First-principles data

Q: What does rVV10 give for Fe1 Rh2 Sn1 [I4/mmm, No. 139]?
A: The Rh spin moment is 0.42 Bohr magnetons and the Fe spin moment is 3.11 Bohr magnetons.

Task: estimate the r²SCAN result for CdCl2 [R-3m].
Answer: formation energy -1.4 eV per atom
Experiment gives it a formation enthalpy of -391.5 kJ/mol (C19, 298.15 K).

Q: What does r2SCAN+rVV10 give for orthorhombic Ta<sub>3</sub>N<sub>5</sub>?
A: The binding energy per atom relative to free atoms is 7.44 eV per atom.

Task: estimate the LDA result for hexagonal close-packed Os.
Answer: speed of sound for longitudinal waves 6.03 km s⁻¹, speed of sound (shear) 3.54 km s⁻¹ and Debye temperature (Θ<sub>D</sub>) 489 K
Experimentally, it has a longitudinal speed of sound of 5750 m/s (polycrystal, 293 K), a transverse speed of sound of 3340 m/s (hcp) and a Debye temperature of 500 K (hexagonal).

Q: What does r2SCAN0 give for Br1 Cu1 Se3 [Pmna, No. 53]?
A: The bulk modulus is 21 GPa.

Q: What does RPBE give for hexagonal Fe<sub>2</sub>P?
A: The Fe spin moment is 2.27 Bohr magnetons.
Measurements on it find an ordered moment of 2.2 μB (for Fe, the largest, at the site with five P neighbours, by neutron diffraction).

Q: What does RPBE give for Bi1 S2 Tl1 [R-3m, No. 166]?
A: The formation energy is -0.4 eV per atom.

Q: What does r2SCAN0 give for Ba1 Ga2 O8 Si2 [C2/c, No. 15]?
A: The calculated smallest direct band-gap energy E<sub>g</sub>,dir is 7.20 eV.

Q: What does GGA-PBEsol give for zinc-blende CdTe [F-43m]?
A: The bulk modulus is 41 GPa.
In experiments on CdTe (F-43m), the bulk modulus is 43.7 GPa.

Task: estimate the r2SCAN-L result for TeCl4 [C2/c].
Answer: average volume per atom 31 Å³ per atom
As measured, it has a volume of 29.59 Å³/atom (173 K, diffraction).

Task: estimate the r2SCAN0 result for Ba3 Cr2 O8 [R-3m, No. 166].
Answer: calculated bandgap energy 3.3 eV

Q: What does r2SCAN+rVV10 give for rock-salt NaBr [Fm-3m]?
A: The low-frequency dielectric constant is 6.
When it is measured, the static permittivity is 5.99 (bulk).

Task: estimate the G0W0 from r2SCAN result for orthorhombic PdSe<sub>2</sub> (r2SCAN-optimized structure).
Answer: calculated smallest direct band-gap energy E<sub>g</sub>,dir 1.38 eV

Q: What does rVV10 give for Cs2AgBiBr6 [Fm-3m] (remark: without LO-TO splitting)?
A: The highest-frequency Γ mode without LO–TO splitting is 175 1/cm.
When it is measured, the highest zone-centre phonon is 177.3 cm⁻¹ (single crystal, multi-wavelength Raman spectroscopy).

Task: estimate the GGA-PBE result for tetragonal CsAuBr3 perovskite.
Answer: cell length a 7.943 Å and c lattice constant 11.798 Å
Experiment gives it a = 7.787 Å (tetragonal distorted perovskite, single crystal, 298 K, single-crystal X-ray diffraction).

Task: estimate the GGA-PBEsol result for TaMn<sub>2</sub> Laves phase (remark: in its own antiferromagnetic order).
Answer: net magnetic moment μ 0.0 μB per atom

Task: estimate the vdW-DF3-opt2 result for NaB3O5 [P21/c].
Answer: formation energy -2.5 eV per atom
In the lab, it shows a formation enthalpy of -2299.1 kJ/mol (monoclinic, 298 K).

Task: estimate the r2SCAN0 result for HgCr2S4 [Fd-3m].
Answer: cell length a 10.275 Å
Measurements on it find a = 10.206 Å (spinel).

Q: What does vdW-DF-cx give for Cr5Si3 [I4/mcm]?
A: The average volume per atom is 12 Å³ per atom.
As measured, it has a volume of 12.18 Å³/atom (diffraction).

Q: What does MS2 give for rock-salt VO [Fm-3m, No. 225]?
A: The speed of sound for longitudinal waves is 7.39 km s⁻¹, the speed of sound (shear) is 4.08 km s⁻¹ and the Debye temperature (Θ<sub>D</sub>) is 601 K.
Experimentally, it has a Debye temperature of 614 K.

Task: estimate the r2SCANh result for rock-salt LiH.
Answer: highest Γ-point phonon frequency including LO-TO splitting 1136 1/cm and longitudinal optical phonon frequency at the Γ point 1136 1/cm
Experimentally, LiH (Fm-3m) has a zone-centre LO phonon of 1109 cm⁻¹ (7Li isotope, infrared reflectivity).

Q: What does r2SCAN0 give for orthorhombic CuGeO<sub>3</sub>?
A: The cell length a is 8.524 Å, the unit-cell edge length b is 2.929 Å and the c lattice constant is 4.791 Å.
Measurements on it find a = 8.475, b = 2.943, c = 4.802 Å (on the paper's own axes).

Task: estimate the rev-vdW-DF2 result for dimorphite (As<sub>4</sub>S<sub>3</sub>).
Answer: bulk modulus 10 GPa
In experiments on it, the bulk modulus is 17 GPa (dimorphite, isothermal, static compression).

Q: What does PBE0 give for C40 VSi<sub>2</sub> [P6<sub>4</sub>22, No. 181]?
A: The net magnetic moment μ is 0.1 μB per atom.

Task: estimate the r²SCAN result for Rh2 Sn1 V1 [I4/mmm, No. 139].
Answer: V spin moment 1.69 Bohr magnetons

Task: estimate the MS2 result for cubic Laves phase ScIr<sub>2</sub>.
Answer: formation energy -0.7 eV per atom
Experiment gives it a formation enthalpy of -199 kJ/mol, or -0.687 eV per atom (by direct synthesis calorimetry).

Q: What does HSE give for cubic In<sub>2</sub>O<sub>3</sub>?
A: The calculated bandgap energy is 2.6 eV.
As measured, it has a band gap of 2.89 eV.

Q: What does r2SCAN+U give for copper metaborate CuB2O4?
A: The net magnetic moment μ is 0.1 μB per atom.

Task: estimate the vdW-DF3-opt2 result for 1T-VSe2 [P-3m1].
Answer: V spin moment 0.53 Bohr magnetons

Q: What does r2SCAN+D3 give for cubic BaSnO<sub>3</sub> [Pm-3m, No. 221]?
A: The formation energy is -2.5 eV per atom.

Q: What does BLYP give for rutile-type MnF<sub>2</sub>?
A: The formation energy is -2.5 eV per atom.
Experimentally, it has a formation enthalpy of -190 kcal/mol (298 K).

Task: estimate the LDA result for zinc-blende BP.
Answer: bulk modulus 176 GPa
In experiments on it, the bulk modulus is 179 GPa (cubic zinc-blende, single crystal, 300 K, single-crystal synchrotron XRD in diamond anvil cell).